C2 Nb1 Ta1 (space group P-6m2, hexagonal), -0.8% biaxial strain in the (0001) plane
functional: DFT (LDA)
length of lattice vector a: 3.632 Å
c-axis lattice parameter: 4.376 Å
mass density: 9.892 g/cc
avg. NN distance rNN: 2.097 Å
minimum first-shell distance around C: 2.097 Å
longest C bond length in the first coordination shell: 2.188 Å

Fe1 Mn1 Ni2 (space group Pmmm, orthorhombic), +1% biaxial strain in the (001) plane
functional: DFT (PBEsol)
length of lattice vector a: 2.508 Å
length of lattice vector b: 3.578 Å
c-axis lattice parameter: 4.932 Å
mass density: 8.562 g/cc
avg. NN distance rNN: 2.452 Å
minimum first-shell distance around Mn: 2.466 Å

iron palladium (space group Pm-3m, cubic)
functional: DFT (PBEsol)
remark: not the ground state
length of lattice vector a: 2.998 Å
mass density: 9.998 g/cc
avg. NN distance rNN: 2.597 Å

S8 Sn3 Ti1 (space group Cmmm, orthorhombic), at 1.5 GPa
functional: DFT (r2SCAN)
length of lattice vector a: 9.248 Å
length of lattice vector b: 12.78 Å
c-axis lattice parameter: 4.367 Å
mass density: 4.248 g/cc
avg. NN distance rNN: 2.491 Å
average nearest-neighbor distance at the 8-coordinate Ti site: 2.465 Å

tetragonal Nb4N3
functional: DFT (PBE)
length of lattice vector a: 4.400 Å
c-axis lattice parameter: 8.651 Å
mass density: 8.203 g/cc
avg. NN distance rNN: 2.178 Å
minimum first-shell distance around N: 2.163 Å
longest N bond length in the first coordination shell: 2.200 Å
observed: a = 4.386, c = 8.683 Å (γ); NbN0.75 (alloy, γ, I4/mmm): density 8.32 g/cm³ (pycnometric)

Cl8 Hf1 Ti1 (space group P2, monoclinic), +1.5% uniaxial strain along [001]
functional: PBE+D3(BJ)
length of lattice vector a: 6.071 Å
length of lattice vector b: 7.313 Å
c-axis lattice parameter: 6.326 Å
mass density: 3.187 g/cc
avg. NN distance rNN: 2.321 Å
minimum first-shell distance around Cl: 2.182 Å

Co2GeS2Se (space group P21), -2.4% biaxial strain in the (010) plane
functional: DFT (PBEsol)
length of lattice vector a: 5.389 Å
length of lattice vector b: 5.570 Å
c-axis lattice parameter: 5.397 Å
mass density: 6.841 g/cc
avg. NN distance rNN: 2.209 Å
minimum first-shell distance around Se: 2.272 Å

Mo1 W1 (space group P2/m, monoclinic)
functional: DFT (PBEsol)
length of lattice vector a: 2.723 Å
length of lattice vector b: 4.445 Å
c-axis lattice parameter: 7.703 Å
mass density: 14.95 g/cc
avg. NN distance rNN: 2.718 Å
conventional unit-cell parameter β: 90.08 degrees

Ca1 Cd1 Pt1 Sn1 (space group Amm2, orthorhombic), -3% biaxial strain in the (010) plane
functional: DFT (PBEsol)
length of lattice vector a: 7.534 Å
length of lattice vector b: 4.489 Å
c-axis lattice parameter: 10.02 Å
mass density: 9.143 g/cc
avg. NN distance rNN: 2.758 Å
minimum first-shell distance around Sn: 2.664 Å

Mo4SSeTe6 (space group Pm), +1.5% uniaxial strain along [010]
functional: rev-vdW-DF2
length of lattice vector a: 5.957 Å
length of lattice vector b: 3.509 Å
c-axis lattice parameter: 13.82 Å
mass density: 7.245 g/cc
avg. NN distance rNN: 2.606 Å
minimum first-shell distance around S: 2.413 Å

Co1 Si1 Ti1 (space group Pnma, orthorhombic)
functional: DFT (PBE)
length of lattice vector a: 6.120 Å
length of lattice vector b: 3.712 Å
c-axis lattice parameter: 6.903 Å
mass density: 5.713 g/cc
avg. NN distance rNN: 2.397 Å
minimum first-shell distance around Si: 2.287 Å
observed: a = 6.1 Å (powder, Guinier X-ray diffraction, on the paper's own axes)

CsCl-type SiRu
functional: DFT (PBEsol)
length of lattice vector a: 2.909 Å
mass density: 8.711 g/cc
avg. NN distance rNN: 2.519 Å
minimum first-shell distance around Ru: 2.519 Å
longest Ru bond length in the first coordination shell: 2.519 Å
observed: a = 2.9 Å (α, CsCl type), density 8.5 g/cm³ (β, B2)